VMnAl (P4/nmm) | DFT (r2SCAN) | average volume per atom 13.9 Å³/atom
HoPtGe2 (Immm) | DFT (r2SCAN) | average volume per atom 19.1 Å³/atom [expt.: volume = 19.27 Å³/atom (diffraction)]
Ba$_{2}$LaFe$_{3}$O$_{9}$ (P$\bar{3}$m1) | r2SCAN+U | average volume per atom 12.2 Å³/atom
SrHfIr2Al (I-4m2) | DFT (r2SCAN) | average volume per atom 20.8 Å³/atom
SrGa2TiO6 (C2/c) | DFT (r2SCAN) | average volume per atom 14.0 Å³/atom
Rb$_{2}$ReI$_{2}$Br$_{4}$ (I4/m) | r2SCAN+rVV10 | average volume per atom 34.5 Å³/atom
C$_{8}$H$_{4}$O$_{4}$Sn (C2) | r2SCAN+rVV10 | average volume per atom 11.1 Å³/atom [expt.: volume = 11.59 Å³/atom (293 K, diffraction)]
K4TcO5 (I4) | DFT (r2SCAN) | average volume per atom 17.5 Å³/atom
BiCu2Te2 (P63/mmc) | r2SCAN+rVV10 | average volume per atom 23.8 Å³/atom
palladium diselenide (C2/m) | DFT (r2SCAN) | average volume per atom 20.6 Å³/atom [expt.: PdSe2 (Pbca): volume = 21.20 Å³/atom (diffraction)]
MnCuSb$_{2}$ (Amm2) | DFT (r2SCAN) | average volume per atom 19.5 Å³/atom
RbPd$_{2}$Te$_{3}$ (R$\bar{3}$m) | r2SCAN+rVV10 | average volume per atom 30.5 Å³/atom